DFT results

At the DFT (LDA) level, cubic GeSe shows a volume per atom of 21.9 A^3/atom. Experimentally, GeSe (Pnma) has a volume of 22.91 Å³/atom (diffraction). At the DFT (LDA) level, Y2BiO2 (I4/mmm) (+1.5% biaxial strain parallel to (001)) shows a volume per atom of 19.4 A^3/atom. At the GFN1-xTB (tight binding) level, AlB3N4 (P-4m2) (+1.5% biaxial strain parallel to (110)) shows a volume per atom of 7.3 A^3/atom. According to DFT-PBEsol, ordered Ga0.75Al0.25As (Pmm2) has a volume per atom of 22.7 A^3/atom. According to DFT-PBE, AuCrTe2 (P-3m1) has a volume per atom of 23.9 A^3/atom. According to DFT-PBEsol, Co2Ni2SnGe (P3m1) (at 5 GPa) has a volume per atom of 12.0 A^3/atom. According to PBE+D3(BJ), As2ScB3N6 (P3m1) has a volume per atom of 11.3 A^3/atom. At the PBE+D3(BJ) level, AgSbOTe (P3m1) shows a volume per atom of 21.2 A^3/atom.